* monoclinic Sr4Mn4O11 [Cm]: r2SCAN+U largest site-resolved magnetic moment 3.04 Bohr magnetons, net magnetization 0.00 T, energy of the lowest non-ferromagnetic order relative to the ferromagnetic state -50 meV per magnetic atom
* hexagonal Ba2Al3Si [P-6m2]: DFT-r2SCAN formation energy -0.3 eV/atom
* monoclinic Lu3Ta2O9(OH) [Pc]: r2SCANh volume 12 Å^3/atom
* rhombohedral TlZnGaO4 [R3m]: DFT-r2SCAN theoretical density 7.81 g cm⁻³, ΔE vs. competing phases 32 meV atom⁻¹
* cubic BPS3 [P2_13], start: r²SCAN: G0W0 from r2SCAN minimum direct G0W0 band gap (r2SCAN starting point) 4.33 eV, G₀W₀/r²SCAN gap difference E_g(direct) − E_g(fundamental) 0.04 eV
* triclinic Cs2Ba4I9 [P-1]: r2SCAN+rVV10 volume 47 Å^3/atom
* orthorhombic Ag2PbGeSe4 [I222]: DFT-HSE06 calculated energy band gap 0.7 eV
* orthorhombic SnO (tin(II) oxide) [Cmce]: r2SCAN+rVV10 volume 18 Å^3/atom; vs expt.: SnO (P4/nmm): volume = 17.48 Å³/atom (diffraction)
* triclinic (C3NSCl3)2(Cl2) [P-1]: r2SCAN+D4 volume 21 Å^3/atom
* tetragonal Mn4ON2 [P4_2/nmc]: DFT-r2SCAN total magnetic moment per atom 0.0 μB/atom
* MnRuH2 [R-3m]: DFT-r2SCAN volume 8 Å^3/atom
* orthorhombic ThMnCo2Ni2 [Cmmm]: DFT-r2SCAN volume 15 Å^3/atom
* siderite (iron(II) carbonate) [R-3c]: DFT-PBE largest site-resolved magnetic moment 3.37 Bohr magnetons, net magnetization 0.00 T, energy of the lowest non-ferromagnetic order relative to the ferromagnetic state -16 meV per magnetic atom; vs expt.: ordered moment = 5 μB (calcite type, for Fe, neutron diffraction)
* Fe3Rh2 [R-3m]: DFT-r2SCAN largest site-resolved magnetic moment 3.25 Bohr magnetons, net magnetization 2.01 T, magnitude of the spin polarisation of the Fermi-level density of states 50 %, energy of the lowest non-ferromagnetic order relative to the ferromagnetic state 129 meV per magnetic atom; vs expt.: Fe0.6Rh0.4 (alloy): saturation moment per atom = 2.26 μB (0 K)
* cubic RbAlO2 (rubidium aluminate) [Fd-3m]: DFT-HSE06 calculated minimum direct band gap 5.09 eV
* hexagonal ordered K0.5Li0.5OsO3 [P6_3/mmc]: DFT-r2SCAN ΔE vs. competing phases 30 meV atom⁻¹